First-principles data

formula  space group  case  theory  result  observed
Ca2CuSe3  Pnma, orthorhombic  -  DFT-r2SCAN  average volume per atom 23.8 A^3/atom  -
aluminum phosphate  P-1, triclinic  -  DFT-r2SCAN  E_form -2.84 eV per atom  AlPO4 (P3221): formation enthalpy = -1734 kJ/mol (298.15 K, HF solution calorimetry of Juza et al.)
AsLi5O  Ama2, orthorhombic  -  r²SCAN+rVV10  average volume per atom 12.3 A^3/atom  -
manganese telluride  P4/nmm, tetragonal  -  DFT-HSE06  calculated electronic band gap 2.12 eV  MnTe (NiAs type, P63/mmc): band gap = 1.3 eV (bulk crystal)
BMn2O4  Pnma, orthorhombic  -  r²SCAN+U  ρ 4.41 g cm⁻³  -
OZn3  P3m1, trigonal  -  DFT-r2SCAN  average volume per atom 13.5 A^3/atom  -
H2NiPd6Tl  P4/mmm, tetragonal  -  DFT-PBEsol  E_form -0.14 eV per atom  -
Fe2PdSb6  P21, monoclinic  double counting: fixed, bands: r2scan, kelvin: 600  r²SCAN+DMFT at 600 K with a fixed double counting  magnetic-ion contribution to the states at the poorer edge of the DMFT gap (0 if there is no gap or a wide band sets it) 0.00 %  -